crystal  symmetry  experimental value  functional  calculated VBM–CBM gap [eV]
beta-GaS  P63/mmc  band gap = 2.5 eV  HSE06  2.3
cubic SrTiO3  Pm-3m  band gap = 3.24 eV (powder, diffuse reflectance)  TASK  2.7
mcbirneyite (Cu3V2O8)  -  band gap = 2.18 eV (powder, diffuse reflectance)  r2SCANh  2.6
inverse spinel MgGa2O4  Imma  -  HSE06  4.5
wollastonite-1A (CaSiO3)  -  -  r2SCANh  6.5
I1 K1 O3  R3c  I1 K1 O3 (P1): optical gap = 4.02 eV (single crystal, 298 K, optical absorption edge)  HSE06  4.1
Mn6 O12 Sb1  R-3  -  HSE06  0.0
Mg4 P6 Rh7  Im-3m  -  r2SCAN+rVV10  0.0
Eu1 O4 Y2  Fd-3m  -  HSE06  2.1
wulfenite (PbMoO4)  I41/a  -  G0W0 with spin-orbit coupling  4.2
stannite-type Cu2ZnSiTe4  -  band gap = 1.47 eV (stannite, 300 K, direct)  HSE06  1.0
Nb3C  P6322  -  r²SCAN  0.0
InAsSe  P21/m  -  HSE06  0.0
Sr3P4  Fdd2  -  HSE06  1.5
Sr8Sb4OF2  I4/mmm  -  HSE06  1.6
β-GaO(OH)  -  GaO(OH) (α, Pnma): optical gap = 5.27 eV (direct allowed transition, sol-gel dip-coated film on quartz, UV-VIS absorption)  HSE06  5.2